Compound  Symmetry  System  Theory  Remark  Result  experiment
hexagonal Br6 Cs1 Rb1 Zn2  P-6m2  -  RPBE  doubtful  hole mass (harmonic mean over directions) 1.661 m_e  -
trigonal Ga1 N2 Sc1  P3m1  (11-20) surface plane, 8.4 Å thick film  HSE03  -  electron affinity 2.2 eV  -
monoclinic Ge1 Mg1 O3  C2/m  -  MACE-MPA-0+D3(BJ) (machine-learned potential)  -  formation energy -2.4 eV/atom  Ge1 Mg1 O3 (phase not stated): formation enthalpy = -1208.3 kJ/mol (298 K)
monoclinic Ni1 Sb1 Se4  P2/m  neutral Sb-on-Ni antisite, vs. pure elements, 24 atoms/cell  PET-OMat-S (machine-learned potential)  doubtful: it relaxed to a cell whose proportions differ from the given one's by over 8%  formation energy 0.6 eV  -
AgAl  P-3m1  (10-10) surface, 7.7 Å film  PBE  -  work function 4.2 eV  -
trigonal Pb2 Se3 Sn1  P-3m1  (11-20) surface plane, 6.4 Å thick film  r²SCAN+rVV10  -  calculated band gap 0.0 eV  Pb2 Se3 Sn1 (alloy, Fm-3m): band gap = 0.1 eV (film, doped, 2 K, infrared Landau-level magneto-spectroscopy)
trigonal As2 Ga1 In1  P3m1  at a (0001) biaxial strain of -1.5%  PBE  -  lattice constant a 4.147 Å; lattice constant c 7.005 Å  -
Ru  -  (10-10) surface plane, 9.4 Å thick film  PBE  -  density of states within about 0.2 eV of the Fermi level 1.304 states/eV per atom  -